DFT results

Compound & Space group & Method & Elastic shear modulus [GPa] & Modulus of elasticity in tension [GPa] & experiment \\
\hline
As1 Ga1 La2 O2 Si1 Zn1 & R3m, No. 160 & r2SCAN meta-GGA & 41 & 107 & - \\
Eu$_3$Ag$_2$In$_9$ & Immm & r2SCAN meta-GGA & 29 & 73 & - \\
NaLaZn2O4 & P21/c & r2SCAN meta-GGA & 44 & 113 & - \\
La$_7$Mo$_7$O$_{30}$ & R3 & r2SCAN+U & 50 & 129 & - \\
YReB$_2$ & Pnma & r2SCAN meta-GGA & 143 & 351 & - \\
Cu$_4$Au$_7$Ge & P4/mmm & r2SCAN meta-GGA & 22 & 62 & - \\
terbium orthoniobate & I4$_1$/amd & r2SCAN meta-GGA & 46 & 124 & - \\
Al$_3$BS$_6$ & P6$_3$ & r2SCAN meta-GGA & 12 & 33 & - \\
ThB$_2$N & R$\bar{3}$m & DFT (PBEsol) & 131 & 323 & - \\
orthorhombic-II hafnium(IV) oxide & - & r2SCAN meta-GGA & 104 & 275 & HfO2 (P21/c): shear modulus 109.2 GPa (powder, sonic resonance at room temperature); HfO2 (phase not stated): Young's modulus 220 GPa \\
ordered SnTe$_{0.25}$Se$_{0.75}$ & Pm & r2SCAN+rVV10 & 19 & 46 & - \\
HfP2O7 & P-1 & r2SCAN meta-GGA & 51 & 112 & - \\
YSc$_2$O$_4$ & Cmcm & DFT (PBEsol) & 100 & 254 & - \\
BaAg$_8$ & Imm2 & DFT (PBEsol) & 22 & 59 & - \\
ScTi2B4C & P63/mmc & r2SCAN meta-GGA & 227 & 512 & - \\
Lu$_2$CrTaO$_7$ & Imma & r2SCAN+U & 113 & 285 & - \\